DFT results

ordered In₀.₅Al₀.₅P₀.₇₅Sb₀.₂₅ (R3m), under biaxial strain of +1% in the (112̄0) plane | HSE06 | computed minimum direct band gap 1.008 eV | E_strain 2.218 meV/atom | avg. in-plane stress (+ = tension) 1.402 GPa
ordered LiBa₀.₅Sr₀.₅P (P3̄m1) | PBEsol (remark: doubtful) | average electronic part of the relative permittivity 8.844 | n_∞ (orientational average) 2.974
LaInGaAl₂ (Cmcm) | MACE-MPA-0 (machine-learned potential) | ΔE_f -0.38 eV per atom
NaLi2AlF6 (R-3) | PBEsol | c33 125.4 GPa | c44 30.73 GPa | Voigt-Reuss-Hill Poisson ratio ν_VRH 0.258 | polycrystalline longitudinal elastic wave velocity v_l 6.169 km/s | transverse elastic wave velocity in the polycrystal 3.524 km/s | Debye temperature from elastic constants 531.6 K
MgTiN₂ (R3̄m) | B3PW91 | volume per atom 9.7 Å3/atom
Ca₅Mg (P6̄2m) | HSE06 (remark: doubtful: the average over energy may be far from the value at the Fermi level itself, and can even change the other way) | density of electronic states g(E) within roughly 0.2 eV on either side of the Fermi level 0.691 states/eV per atom
chalcopyrite CuBSe2 (I-42d), -3% uniaxial strain along [001] | r2SCAN | volume per atom 16.8 Å3/atom
gamma-MoC (P-6m2), +3% biaxial strain in the (10-10) plane, other dimensions held | r2SCAN | lowest zone-center optical phonon frequency (negative if imaginary) 403.7 cm^-1
GaSbSe4 (P-42c) | rVV10 | c13 8.79 GPa | c33 20.58 GPa | c44 6.08 GPa | Voigt-Reuss-Hill Poisson ratio ν_VRH 0.347
ordered AlP₀.₇₅Sb₀.₂₅ (Amm2), uniaxial ε_[100] = -3.6%, ε_⊥ = 0 | r2SCAN | E_strain 14.34 meV/atom | σ_uniaxial (tensile > 0) -5.805 GPa
ordered In₀.₅Ga₀.₂₅Al₀.₂₅P₀.₇₅Sb₀.₂₅ (Cm), under biaxial strain of -2% in the (001) plane | HSE06 | computed minimum direct band gap 0.851 eV | E_strain 6.798 meV/atom | avg. in-plane stress (+ = tension) -2.224 GPa
LiSeO3F (C2/m) | MS-B86bl | CBM effective mass 0.86 m0
WPt₂ (I4/mmm) | GAM (remark: doubtful: the average over energy may be far from the value at the Fermi level itself, and can even change the other way) | density of electronic states g(E) within roughly 0.2 eV on either side of the Fermi level 0.649 states/eV per atom
Zr₅VC₆ (P3̄m1), using the Ta₅VC₆ cell parameters | r2SCAN | bulk resistivity at room temperature 53.3 μΩ-cm
TiRh₂ (Cmmm), under biaxial strain of -0.5% in the (001) plane | PBEsol (remark: without LO-TO splitting) | ω_max(Γ) 286 cm^-1
WN2 (Fd-3m), +1.2% biaxial strain in the (001) plane | PET-OMAD-S (machine-learned potential) | volume per atom 26.0 Å3/atom; vs lab value: unstrained WN2 (R-3m): volume 13.18 Å³/atom (diffraction)
Ba₂IrO₄ (I4/mmm), [100]–[001] shear strain: +1.2% | rMS-RPBEl | computed energy gap 0.00 eV; vs lab value: Ba2IrO4 (I4/mmm): band gap 0.11 eV (film, 295 K, optical absorption edge)
orthorhombic GeS (Pnma), +1.6% uniaxial deformation along [001] | r²SCAN+rVV10 (remark: without LO-TO splitting) | ω_max(Γ) 340 cm^-1
CoO (P4₂/mmc), using the CrO cell parameters | PBEsol | mean NN distance 1.953 angstrom | mean distance d_avg of the 4 nearest atoms from the Co site 1.953 angstrom
ZrNb₂N₃ (P6̄m2) | HSE06 | computed energy gap 0.00 eV
rock-salt GaTe (Fm3̄m), [001]–[110] shear strain: +2.25% | PBEsol | density of electronic states g(E) within roughly 0.2 eV on either side of the Fermi level 0.393 states/eV per atom | average electron speed at the Fermi level 11.56 10⁵ m/s | E_strain 0.597 meV/atom | τ 0.400 GPa
ordered Mg₀.₇₅Zn₀.₂₅O (Pmmm), under biaxial strain of +2.4% in the (001) plane, other dimensions fixed | HSE06 | computed minimum direct band gap 5.032 eV
Cs2AuAlH6 (Cm), on the lattice of Cs2AuGaH6 | HSE06 (remark: doubtful: it relaxed to a cell whose proportions differ from the given one's by over 8%) | computed minimum direct band gap 5.023 eV
Sr₂CuAgF₈ (Fmmm) | r2SCAN (remark: doubtful) | hole eff. mass (directional harmonic avg.) 2.508 m0